r²SCAN+D3(BJ) predicts that 3R-TaS2 (remark: without LO-TO splitting) has a top zone-centre optical mode of 407 1/cm. As measured, TaS2 (2H, P63/mmc) has a highest zone-centre phonon of 400 cm⁻¹ (Raman spectroscopy). AM05 predicts that orthorhombic InSc2N3 [Immm] (+3% axial strain in the [100] direction) has a theoretical band gap of 1.02 eV. SCAN gives trigonal Al3Cu2 [P-3m1] a DOS near EF (about ±0.2 eV) of 0.225 states/eV per atom. HSE12s+SOC predicts that rhombohedral TlRbO [R3m] has a me* of 0.29 m₀. optB88-vdW predicts that Hf3Te2Se [R32] has a frequency of the lowest Γ-point optical mode (negative values denote imaginary frequencies) of 86.78 1/cm. r²SCAN0 predicts that monoclinic ordered Si0.5Ge0.5O2 [Cc] (biaxially strained by +0.8% in the (001) plane) has a theoretical band gap of 7.80 eV. r²SCAN predicts that rhombohedral Zn3BeSe4 [R3m] has an average volume per atom of 21.4 A^3/atom. r²SCAN+SOC predicts that CoFe2Cu2 [P2/m] has a DOS near EF (about ±0.4 eV) of 0.625 states/eV per atom, a maximum local spin moment of 2.869 Bohr magnetons and a largest orbital moment magnitude on any atom of 0.074 Bohr magnetons. GGA-PBEsol predicts that Cs2TlCl5 [I4mm] (remark: doubtful: two programs disagree under PBEsol) has a Poisson's ratio (Voigt–Reuss–Hill average) of 0.384, a transverse elastic wave velocity in the polycrystal of 0.823 km s⁻¹ and a θD^el of 84.00 K. rSCAN predicts that K2Na2PbO4 [C2/m] has a me* of 0.38 m₀. HSE06+D3(BJ) predicts that monoclinic SnZrHfS6 [Cm] has an incompressibility of 44 GPa. SevenNet-0 (machine-learned potential) gives orthorhombic WZr2HfN4 [Pmm2] an incompressibility of 266 GPa. rVV10 predicts that rhombohedral In2ZnTe4 [R3m] has a frequency of the lowest Γ-point optical mode (negative values denote imaginary frequencies) of 16.04 1/cm. LDA predicts that Nb3Ru [Fm-3m] has a DOS near EF (about ±0.2 eV) of 0.532 states/eV per atom and an average Fermi velocity of 5.656 10⁵ m/s. r²SCAN predicts that hexagonal Cu3Ni2Zn [P6/mmm] has a DOS near EF (about ±0.2 eV) of 0.470 states/eV per atom. HSE predicts that cubic PdFr2H6 [Fm-3m] (pressure: 4 GPa) has a theoretical band gap of 4.12 eV. LDA predicts that orthorhombic MoTi3 [Immm] (in the V3Mo lattice) has a DOS near EF (about ±0.2 eV) of 1.277 states/eV per atom and an average Fermi velocity of 3.263 10⁵ m/s. HSE gives cubic VLiF6 [Fm-3m] a crystallographic density Dx of 2.585 g/cm3, a mean nearest-neighbour distance of 1.801 angstrom, a unit cell dimension a of 7.615 angstrom and a ⟨d⟩ from the V site to its 6 NNs of 1.767 angstrom. PBE0-1/3 predicts that high-cristobalite AlPO4 has an average volume per atom of 17.2 A^3/atom. In the lab, AlPO4 (P3121) shows a volume of 12.89 Å³/atom (diffraction). LDA predicts that cubic K2RbP [Fm-3m] has a hole effective mass mh* harmonically averaged over directions of 0.954 m₀, a G_VRH of 11.34 GPa, an aggregate Young's modulus Y (VRH) of 28.64 GPa, a C11 of 28.53 GPa and a C12 of 15.92 GPa. r²SCAN+D3(BJ)-ATM predicts that orthorhombic ZrS2 [Pbca] has a theoretical direct band gap of 1.316 eV. HSEsol predicts that cubic GaAuHf [F-43m] has a theoretical band gap of 0.83 eV. HSE gives Hg3SbI3 [Pm] a frequency of the lowest Γ-point optical mode (negative values denote imaginary frequencies) of 16.24 1/cm. GGA-PBEsol gives MnFeInGa [Pmmm] (-3% biaxial strain in the (010) plane) (remark: doubtful: it relaxed to a cell whose proportions differ from the given one's by over 8%; without LO-TO splitting) a top zone-centre optical mode of 263 1/cm. PET-OMat-S (machine-learned potential) predicts that Al2NP [R3m] (-3% biaxial strain in the (0001) plane) has an average volume per atom of 14.5 A^3/atom. rVV10 predicts that monoclinic HgCN2 [P2_1/c] (biaxially strained by -1.5% in the (010) plane) has an average volume per atom of 15.5 A^3/atom. Experiment gives unstrained HgCN2 (P21/c) a volume of 15.25 Å³/atom (diffraction). PET-MAD-S 1.6 (machine-learned potential) gives rhombohedral ordered In0.25Ga0.75N [R3m] an orientation-averaged phonon thermal conductivity at 300 K of 75.43 W/(m·K), a κL (⊥ c, 300 K) of 92.13 W/(m·K), a c-axis phonon thermal conductivity κph at T = 300 K of 42.04 W/(m·K) and an isotropic average of the lattice thermal conductivity tensor at 300 K in the absence of isotopic disorder of 85.16 W/(m·K). In experiments on In0.25Ga0.75N (alloy, P63mc), the thermal conductivity is 2.8 W/(m K) (film, 608 nm, 295 K, time-domain thermoreflectance). r²SCAN predicts that tetragonal OsNaCsO4 [I-4] (remark: doubtful: two programs disagree under PBEsol) has a me* of 4.31 m₀. HSE12+SOC predicts that tetragonal Zn2SnMgTe4 [I-4] (in the CdSnZn2Te4 lattice) has a theoretical band gap of 1.34 eV. GGA-PBEsol gives RbKLi2Se2 [P4mm] a static dielectric constant ε0 of 8.5. r²SCAN predicts that monoclinic Ir3Ru2NiSc6 [C2/m] (+2% axial strain in the [010] direction) has a unit cell dimension a of 8.968 angstrom, a lattice parameter b of 6.547 angstrom, a c lattice constant of 7.095 angstrom, a crystallographic density Dx of 9.313 g/cm3, a mean nearest-neighbour distance of 2.769 angstrom and a minimum distance from Ir to its nearest neighbors of 2.768 angstrom. HSE06+D3(BJ) gives hexagonal TiTe2 [P6_3mc] (+4.5% (0001) biaxial strain, out-of-plane dimension fixed) a frequency of the lowest Γ-point optical mode (negative values denote imaginary frequencies) of 25.38 1/cm.